Computed values

When 2H-MoSe2 (No. 194) is calculated with optB86b-vdW, the unit-cell edge length a is 3.301 Å and the length of lattice vector c is 13.053 Å. In the lab, it shows a = 3.288, c = 12.92 Å (2H).

We ran GGA-PBEsol on K3Ta2AsSe11 (No. 9) and found that its unit-cell edge length a is 14.833 Å, its cell length b is 12.961 Å, its length of lattice vector c is 9.773 Å and its ∠(a, c) is 99.45 °.

We ran revTPSS on Cs2AgBiCl6 double perovskite (No. 225) and found that its unit-cell edge length a is 10.851 Å. In the lab, it shows a = 10.777 Å (double perovskite).

When K2EuGeSe5 (No. 14) is calculated with GGA-PBEsol, the unit-cell edge length a is 11.733 Å, the cell length b is 9.854 Å, the length of lattice vector c is 8.711 Å and the ∠(a, c) is 89.85 °.

We ran r2SCAN+rVV10 on Rb2AgVS4 (No. 70) and found that its unit-cell edge length a is 5.784 Å, its cell length b is 13.261 Å and its length of lattice vector c is 22.892 Å. As measured, it has a = 5.82, b = 13.359, c = 23.184 Å (diffraction, on the paper's own axes).

We ran BEEF-vdW on BaIn2O4 (No. 14) and found that its unit-cell edge length a is 10.588 Å, its cell length b is 5.941 Å, its length of lattice vector c is 14.712 Å and its ∠(a, c) is 110.02 °.

We ran PBE+U on TbMnO3 (Pnma) and found that its unit-cell edge length a is 5.934 Å, its cell length b is 7.462 Å and its length of lattice vector c is 5.350 Å. When TbMnO3 (Pnma) is measured, a = 5.3, b = 5.853, c = 7.399 Å (orthorhombic perovskite, single crystal, Pbnm setting, single-crystal X-ray diffraction, on the paper's own axes).

We ran GGA-PBE on SrHI3O9 (No. 14) and found that its unit-cell edge length a is 7.222 Å, its cell length b is 16.572 Å, its length of lattice vector c is 7.536 Å and its ∠(a, c) is 92.29 °.

When CsGeB3O7 (Pna21) is calculated with r2SCAN+D4, the unit-cell edge length a is 9.546 Å, the cell length b is 9.747 Å and the length of lattice vector c is 7.001 Å. In experiments on it, a = 9.542, b = 9.823, c = 7.009 Å (293 K, diffraction, on the paper's own axes).

When TmPt2 (No. 227) is calculated with BEEF-vdW, the unit-cell edge length a is 7.680 Å. In the lab, it shows a = 7.556 Å (diffraction).

We ran GGA-PBE on RuO2 (Pa-3) and found that its unit-cell edge length a is 4.874 Å. Experimentally, RuO2 (Pa-3) has a = 4.859 Å (time-of-flight neutron powder diffraction).

When FeV2O4 (Fd-3m) is calculated with revPBE, the unit-cell edge length a is 8.473 Å. As measured, it has a = 8.454 Å (cubic spinel, 298 K).

When C15 HoRh2 is calculated with BEEF-vdW, the unit-cell edge length a is 7.553 Å. Measurements on it find a = 7.425 Å (diffraction).

When Nb5Ga3 (No. 140) is calculated with revPBE+D3, the unit-cell edge length a is 10.185 Å and the length of lattice vector c is 4.982 Å. Measurements on it find a = 10.32, c = 5.06 Å (W5Si3 type).

When 1T-CrTe2 is calculated with optB86b-vdW, the unit-cell edge length a is 3.800 Å and the length of lattice vector c is 6.069 Å. When it is measured, a = 3.782, c = 6.02 Å (single crystal, 120 K, single-crystal X-ray diffraction).

When B3 BeTe is calculated with HSE06 hybrid DFT, the unit-cell edge length a is 5.629 Å. When it is measured, a = 5.626 Å (sphalerite, 298 K).